Computed values

| Formula | Space group | Case | Theory | Remark | Result | measured |
|---|---|---|---|---|---|---|
| TiZnIn2 | P4/mmm | on the lattice of ScZnIn2 | HSE | - | electronic DOS in a window of about ±0.2 eV centered on the Fermi energy 0.299 states/eV per atom | - |
| GaAlSTeSe | #1 | - | AK13 | - | average high-frequency dielectric constant 5.471; long-wavelength index of refraction (isotropic average) 2.339 | - |
| SnSi3 | P-3m1 | +4.5% uniaxial strain along [0001] | GGA-PBEsol | - | frequency of the lowest Γ-point optical mode (negative values denote imaginary frequencies) 48.25 cm^-1; mean κ_lat (T = 300 K) 37.54 W m⁻¹ K⁻¹; lattice thermal conductivity perpendicular to the c axis at 300 K 44.39 W m⁻¹ K⁻¹; κL along the c axis at 300 K 23.84 W m⁻¹ K⁻¹; average lattice thermal conductivity of the isotopically pure crystal at 300 K 42.54 W m⁻¹ K⁻¹ | - |
| ScReNi4 | #216 | - | MACE-MPA-0 (machine-learned potential) | - | incompressibility 191 GPa | - |
| TiIrNiGe | #119 | - | AM05 | doubtful: it includes the strain energy of another functional's geometry | enthalpy of formation -0.6 eV per atom | - |
| Ag2CuAl9 | #164 | - | EAM (force field) | without LO-TO splitting | highest optical phonon frequency at Γ 296 cm^-1 | - |
| Li2O | #136 | +3% biaxial strain in the (001) plane | LDA | - | atomic volume 9 Å³ per atom | unstrained Li2O (Fm-3m): volume 8.22 Å³/atom (diffraction) |
| Au3In | #221 | - | HISS | - | computed electronic band gap 0.0 eV | - |
| PdCo8 | #139 | +1% biaxial strain in the (001) plane | r²SCAN | without LO-TO splitting | highest optical phonon frequency at Γ 264 cm^-1 | - |
| InBiO4 | #13 | - | r²SCAN | - | enthalpy of formation -1.3 eV per atom | - |
| KNa2VSe4 | #121 | - | r2SCAN+D3(BJ) | doubtful | average high-frequency dielectric constant 4.978; long-wavelength index of refraction (isotropic average) 2.231 | - |
| ScHfMo4 | F-43m | - | TM | - | computed electronic band gap 0.0 eV | - |
| BiGaS3 | P21/m | - | HSE | - | computed electronic band gap 2.1 eV | - |
| InGa2AlAs4 | Pmm2 | - | LDA | - | computed electronic band gap 0.2 eV | - |
| MgCdSn2P2As2 | #1 | +3% uniaxial strain along [100], other dimensions held | GGA-PBEsol | without LO-TO splitting | highest optical phonon frequency at Γ 334 cm^-1 | - |
| ordered ZnSe0.5Te0.5 | #166 | - | GGA-PBEsol | - | atomic volume 20 Å³ per atom | - |